Simulation summary

PET-OMAD-S (machine-learned potential) run on WTa2CN2 in Amm2, uniaxial strain ε = -1.5% along [010] finished: average volume per atom = 11.2 Å^3/atom
PET-OMat-S (machine-learned potential) run on Ti3Pd4NiSi8 in Pm, -1% uniaxial strain along [100] finished: average volume per atom = 14.6 Å^3/atom
PET-MAD-S 1.6 (machine-learned potential) run on ScInAg2O4 in P-3m1, (0001) in-plane biaxial strain of +1% finished: average volume per atom = 14.5 Å^3/atom
PET-OMat-S (machine-learned potential) run on Al4Fe2Be5 in C2/m, (001) in-plane biaxial strain of +1.2% finished: average volume per atom = 11.5 Å^3/atom
PBEsol run on In2Ga5P7 in R3m, +3% uniaxial strain along [1-100] finished: average volume per atom = 21.9 Å^3/atom
PET-OMat-S (machine-learned potential) run on WMoO5 in I4mm finished: average volume per atom = 18.7 Å^3/atom
LDA run on HgCdSSe in P3m1 finished: average volume per atom = 25.6 Å^3/atom
PBE+D3(BJ) run on MoZrS4 in P-6m2, uniaxial strain ε = +0.75% along [11-20] finished: average volume per atom = 19.4 Å^3/atom
PET-MAD-S 1.6 (machine-learned potential) run on fcc Sn, uniaxial strain ε = -2.4% along [111] finished: average volume per atom = 27.1 Å^3/atom [experiment: unstrained Sn (I41/amd): volume 27.06 Å³/atom (298 K, diffraction)]
MEAM (force field) run on 24R-SiC in R3m, (10-10) in-plane biaxial strain of +0.8% finished: average volume per atom = 10.5 Å^3/atom [experiment: unstrained SiC (24-layer polytype, R3m): volume 10.37 Å³/atom (diffraction)]
PBE run on Ti2SiGe in Pmmm, (001) in-plane biaxial strain of -0.75% finished: average volume per atom = 15.6 Å^3/atom
PBE+D3(BJ) run on GeSi2O6 in C222, (001) in-plane biaxial strain of +0.75% finished: average volume per atom = 14.8 Å^3/atom